Simulation summary

Q: What does DFT (r2SCAN) give for PtCaLiSb (F4̄3m)?
A: The V/N is 19.1 Å3/atom.

Q: What does DFT (r2SCAN) give for Zr₂HfO₃ (P6̄2m)?
A: The V/N is 12.8 Å3/atom.

Q: What does DFT (r2SCAN) give for CsLaO2 (P-3m1)?
A: The V/N is 22.6 Å3/atom.

Q: What does DFT (r2SCAN) give for Cs2Mg2W3O12 (P213)?
A: The V/N is 17.1 Å3/atom.
In experiments on it, the volume is 16.94 Å³/atom (296 K, diffraction).

Task: estimate the DFT (r2SCAN) result for InRhTb (P6̄2m).
Answer: V/N 21.1 Å3/atom
Experiment gives it a volume of 21.02 Å³/atom (diffraction).

Task: estimate the r2SCAN+rVV10 result for Al₅AgS₈ (P4₃32).
Answer: V/N 18.3 Å3/atom

Q: What does HSE06+D3 give for TaOI₂ (C2/m)?
A: The V/N is 25.6 Å3/atom.
As measured, it has a volume of 26.61 Å³/atom (293 K, diffraction).

Task: estimate the DFT (r2SCAN) result for Th₂SmN₂F₅ (P3m1).
Answer: V/N 14.2 Å3/atom

Q: What does DFT (r2SCAN) give for TiSrF₆ (R3̄m)?
A: The V/N is 12.9 Å3/atom.

Task: estimate the r2SCAN+rVV10 result for Ba₂SbH (R3̄m).
Answer: V/N 32.6 Å3/atom

Task: estimate the r2SCAN+rVV10 result for CsSrCl3 (Pnma).
Answer: V/N 34.7 Å3/atom

Q: What does DFT (r2SCAN) give for PON (P3₂)?
A: The V/N is 11.2 Å3/atom.

Q: What does r2SCAN+D4 give for RhOF (Pmmn)?
A: The V/N is 11.5 Å3/atom.

Q: What does r2SCAN+rVV10 give for MgY₂Te₄ (R3̄m)?
A: The V/N is 32.5 Å3/atom.

Q: What does HSE06+D3 give for BiCl₃ (P1̄)?
A: The V/N is 28.1 Å3/atom.
Experiment gives BiCl3 (Pna21) a volume of 27.58 Å³/atom (diffraction).

Task: estimate the DFT (r2SCAN) result for Cu₄Nd₃Ge₄ (Immm).
Answer: V/N 18.8 Å3/atom

Task: estimate the DFT (r2SCAN) result for DyCa₂Si₃ (Pnma).
Answer: V/N 22.8 Å3/atom

Task: estimate the DFT (r2SCAN) result for GaFrF₄ (I4₁/a).
Answer: V/N 21.5 Å3/atom

Q: What does DFT (r2SCAN) give for Bi₂PdNi (P3̄m1)?
A: The V/N is 20.9 Å3/atom.

Q: What does r2SCAN+rVV10 give for LiCN (Pnma)?
A: The V/N is 15.5 Å3/atom.
In the lab, LiCN (Pnma) shows a volume of 17.69 Å³/atom (diffraction).

Q: What does DFT (r2SCAN) give for ZrMg₂ (I4/mmm)?
A: The V/N is 22.3 Å3/atom.

Q: What does DFT-PBE give for RuSc₂ (I4/mmm)?
A: The V/N is 20.0 Å3/atom.

Q: What does r2SCAN+rVV10 give for ScTlSe₂ (R3̄m)?
A: The V/N is 25.6 Å3/atom.

Task: estimate the HSE06+D3 result for beta-HgCu₂I₄.
Answer: V/N 31.0 Å3/atom
When it is measured, the volume is 32.45 Å³/atom (diffraction).